Simulation summary

Crystal; Symmetry; System; Method; Remark; Result; expt.
tetragonal Zn2CuPd; P4/mmm, No. 123; -; rMS-RPBEl; -; volume 13.4 Å³ per atom; -
hexagonal Ti3TaC2N2; P-6m2, No. 187; -; HSE06; -; density of states within about 0.2 eV of the Fermi level 0.285 states/eV per atom; -
tetragonal WCr3Sb8; P422, No. 89; -; LDA; -; "density of states within about 0.4 eV of the Fermi level 0.723 states/eV per atom; spin polarisation near the Fermi level 19.40 %; largest spin moment on one atom 2.872 μB"; -
rhombohedral ordered Ga0.4Al0.2In0.4Sb; R3m, No. 160; -; r2SCANh; -; volume 31.2 Å³ per atom; -
rhombohedral NiIr4Si2; R-3m, No. 166; -; HSE06; -; calculated band gap 0.00 eV; -
tetragonal Al3AuPd2; P4/mmm, No. 123; -; PBEsol; -; volume 14.7 Å³ per atom; -
VCu3; Pm-3m; -; r²SCAN; without LO-TO splitting; highest zone-center phonon 262 cm⁻¹; -
BaTe; P63/mmc; at 1.5 GPa; TASK; -; calculated smallest direct gap 3.041 eV; -
trigonal MnCa2O3; P-3m1, No. 164; -; r2SCAN+rVV10; -; magnetic moment 0.83 μB per atom; -
tetragonal Mg4CsPAs2; P4/mmm, No. 123; -2% biaxial strain in the (100) plane; r²SCAN; -; "lattice constant c 10.51 Å; density 3.348 g/cm³; mean distance to the nearest neighbour 2.755 Å; shortest distance from P to its first shell of neighbours 2.715 Å; longest distance from P to its first shell of neighbours 2.744 Å; strain normal to the (100) plane 0.641 %"; -
trigonal CoHf2; P-3m1, No. 164; -; MS1; -; volume 17.3 Å³ per atom; -
cubic GaAg3; Pm-3m, No. 221; +1.6% biaxial strain in the (111) plane; vdW-DF3-opt1; without LO-TO splitting; highest zone-center phonon 167 cm⁻¹; -
trigonal Sn3HfS3Se5; P3m1, No. 156; -; HSEsol; -; calculated smallest direct gap 1.481 eV; -
rhombohedral ordered Cd0.8Zn0.2S0.2Te0.8; R3m, No. 160; -; r²SCAN; -; hole mass (harmonic mean over directions) 0.235 m_e; -
orthorhombic sulphur; C2221, No. 20; -1.5% biaxial strain in the (001) plane; PET-OMAD-S+D3(BJ) (machine-learned potential); -; volume 20.9 Å³ per atom; unstrained S (Fddd): volume = 25.78 Å³/atom (diffraction)
AgTaCu2; P-6m2; -; TM; -; formation energy 0.22 eV per atom; -
tetragonal GaNiFeNb; I-4m2, No. 119; -; LDA; -; magnetic moment 0.25 μB per atom; -
tetragonal AlPt2W; P4/mmm, No. 123; -; TM; -; volume 14.7 Å³ per atom; -
SrSb2SnO6; R3; +4.5% uniaxial strain along [0001], other dimensions held; r²SCAN; doubtful; "lowest optical phonon at the zone centre (negative if imaginary) 58.25 cm⁻¹; mean electronic relative permittivity 3.444; long-wavelength refractive index (mean over directions) 1.856; birefringence (extraordinary less ordinary index) -0.038"; -
niobium gallium carbide MAX phase; P63/mmc, No. 194; -; LAK; -; calculated band gap 0.00 eV; -
orthorhombic K3F2Br; Immm, No. 71; +3% uniaxial strain along [100]; SG4; without LO-TO splitting; highest zone-center phonon 214 cm⁻¹; -
CsCaBr2Cl; Cmmm; -; PBEsol; -; bulk modulus 23 GPa; -
1T-titanium(IV) sulfide; -; -; HSE06+D3(BJ); -; volume 17.9 Å³ per atom; volume = 19.14 Å³/atom (diffraction)
NaPSe3; C2/m; -; PET-OMat-S (machine-learned potential); -; lowest optical phonon at the zone centre (negative if imaginary) 29.90 cm⁻¹; -
trigonal MoTaS3Te; P3m1, No. 156; +2% biaxial strain in the (0001) plane, other dimensions held; r2SCAN+D3(BJ); -; "spin polarisation near the Fermi level -21.80 %; largest spin moment on one atom 0.354 μB; energy relative to the unstrained cell 9.745 meV/atom; mean in-plane stress, positive in tension 3.844 GPa"; -
PtS; P42/m; -; GFN1-xTB (tight binding); without LO-TO splitting; highest zone-center phonon 371 cm⁻¹; -
tetragonal AlZr2; I4/mcm, No. 140; -; r2SCAN+SOC; -; volume 21.0 Å³ per atom; -
rhombohedral barium bismuth oxide; R3, No. 146; -; r2SCAN+D4; -; calculated band gap 2.01 eV; -
NbZr4TiN6; P4mm; -; PBEsol; -; "density of states within about 0.4 eV of the Fermi level 0.367 states/eV per atom; shear modulus (Hill average) 162.3 GPa; Young's modulus (Hill average) 407.5 GPa; elastic constant C11 496.8 GPa; elastic constant C12 236.7 GPa; elastic constant C13 112.6 GPa"; -
trigonal Al2Pt2Ir; P-3m1, No. 164; at 20 GPa; vdW-DF-cx; -; volume 14.0 Å³ per atom; -
trigonal AlSiP; P3m1, No. 156; -4.5% biaxial strain in the (0001) plane, other dimensions held; r²SCAN; -; "energy relative to the unstrained cell 65.37 meV/atom; mean in-plane stress, positive in tension -12.41 GPa"; -
cubic IrSrKH6; F-43m, No. 216; -; LDA; without LO-TO splitting; highest zone-center phonon 2041 cm⁻¹; -